Crystal & Space group & System & Functional & Remark & Result & measured \\
\hline
CuCdAs & P63mc & - & DFT-r2SCAN & - & density of states within about 0.2 eV of the Fermi level 0.090 states/eV per atom & - \\
Na$_2$RbSc$_3$Se$_6$ & Cm & - & PET-OMAD-S (machine-learned potential) & - & lowest optical phonon at the zone centre (negative if imaginary) 78.56 cm⁻¹ & - \\
Cd$_4$S$_3$SeTe$_2$Zn$_2$ & C2 & - & Stillinger-Weber (force field) & - & transverse speed of sound in a polycrystal 2.238 km/s; elastic Debye temperature 250.6 K & - \\
CdHg2Te3 & I-4m2 & - & DFT-PBEsol & - & lowest optical phonon at the zone centre (negative if imaginary) 22.19 cm⁻¹ & - \\
InNiZr$_2$ & P4/mmm & - & DFT-PBEsol & - & elastic constant C33 162.9 GPa; elastic constant C44 41.84 GPa; Poisson's ratio (Hill average) 0.361; longitudinal speed of sound in a polycrystal 4.597 km/s; transverse speed of sound in a polycrystal 2.146 km/s; elastic Debye temperature 272.2 K & - \\
TiNbRuAl5 & P4/mmm & - & DFT (LDA) & - & calculated band gap 0.00 eV & - \\
Ba$_2$Mg$_2$Se$_3$Te & Pm & - & DFT-PBEsol & doubtful & mean electron effective mass 0.58 electron masses & - \\
As$_3$Ca$_4$Cu$_4$Sb & I4mm & - & DFT-PBEsol & without LO-TO splitting & highest zone-center phonon frequency 229 cm⁻¹ & - \\
Br$_3$K$_2$Rb & P$\bar{3}$m1 & - & GW (G0W0@HSE06) & - & calculated band gap 7.42 eV & - \\
CdSSe$_2$TeZn$_3$ & Cm & - & DFT-r2SCAN & without LO-TO splitting & highest zone-center phonon frequency 269 cm⁻¹ & - \\
V4LiCuC2 & P-6m2 & - & DFT-r2SCAN & - & formation energy -0.24 eV per atom & - \\
BaAuInGe2 & I4mm & on the lattice of BaAuAlGe2 & DFT-r2SCAN & - & resistivity at 300 K 14.4 μΩ cm & - \\
B$_6$W$_2$Y & P6/mmm & - & DFT-r2SCAN & - & formation energy -0.29 eV per atom & - \\
C$_2$GaPV$_4$ & P$\bar{6}$m2 & - & optB88-vdW & - & volume 11.6 Å³ per atom & - \\
YNiAl2 & Cmcm & - & r2SCAN+rVV10 & doubtful: the average over energy may be far from the value at the Fermi level itself, and can even change the other way & density of states within about 0.2 eV of the Fermi level 0.403 states/eV per atom & - \\
Mo$_5$Ta & P$\bar{3}$m1 & - & DFT-HSE06 & without LO-TO splitting & highest zone-center phonon frequency 245 cm⁻¹ & - \\
NiAu2CuSn2 & Immm & at 4 GPa & PET-OMat-S (machine-learned potential) & - & lowest optical phonon at the zone centre (negative if imaginary) 51.16 cm⁻¹ & - \\
CMo$_2$NTa$_2$ & Imm2 & - & r2SCAN+SOC & - & density of states within about 0.2 eV of the Fermi level 0.431 states/eV per atom & - \\
Al$_2$Ga$_2$S$_7$Sr$_2$Te & Cm & +1.2% uniaxial strain along [100] & DFT-r2SCAN & - & lowest optical phonon at the zone centre (negative if imaginary) 47.57 cm⁻¹; mean electronic relative permittivity 4.715; long-wavelength refractive index (mean over directions) 2.171 & - \\
BaAg2SnS2Se2 & C2 & -2% biaxial strain in the (001) plane & LAK & - & calculated band gap 0.87 eV & - \\
AsGeMgO$_8$Sb & Cm & - & DFT-PBEsol & - & formation energy -1.55 eV per atom & - \\
Mo6Ge2P & P-62m & - & PET-OMat-S (machine-learned potential) & - & formation energy -0.18 eV per atom & - \\
TaCu3 & Fm-3m & - & r2SCAN+rVV10 & - & formation energy 0.11 eV per atom & - \\
LaO$_6$OsRa$_2$ & Fm$\bar{3}$m & - & r2SCAN+rVV10 & not the ground state & net magnetic moment 0.30 μB per atom & - \\
BiF$_6$Rb$_3$ & R3 & - & SCAN+rVV10 & doubtful & hole mass (harmonic mean over directions) 4.466 m_e & - \\
H$_4$La$_2$S$_2$Sr & I4/mmm & - & DFT-PBEsol & doubtful: two programs disagree under PBEsol & mean electron effective mass 0.99 electron masses & - \\
NiAg2Sn2 & P-6m2 & on the lattice of NiCu2Sn2 & DFT-r2SCAN & - & mean distance to the nearest neighbour 2.508 Å; mean distance from the Ag site to its 11 nearest neighbours 2.742 Å & - \\
Au$_2$InSb & R$\bar{3}$m & +2.4% uniaxial strain along [1-100] & HSEsol & - & density of states within about 0.2 eV of the Fermi level 0.373 states/eV per atom; mean Fermi velocity 12.50 10⁵ m/s; uniaxial stress, positive in tension -0.273 GPa & - \\
FePd2Cu & P4/mmm & - & optPBE-vdW & - & elastic constant C12 98.12 GPa; elastic constant C13 137.9 GPa; elastic constant C33 185.4 GPa; elastic constant C44 87.15 GPa; largest spin moment on one atom 3.010 μB; Poisson's ratio (Hill average) 0.344 & - \\
HfTiN2S & I4mm & +1% biaxial strain in the (001) plane & DFT-r2SCAN & - & lowest optical phonon at the zone centre (negative if imaginary) 67.72 cm⁻¹ & - \\
K2NiF4-type Ba$_2$O$_4$Zr & - & - & rev-vdW-DF2 & - & volume 17.1 Å³ per atom & volume = 17.16 Å³/atom (diffraction) \\
InPdPtZr & Imm2 & - & GAM & - & volume 18.6 Å³ per atom & - \\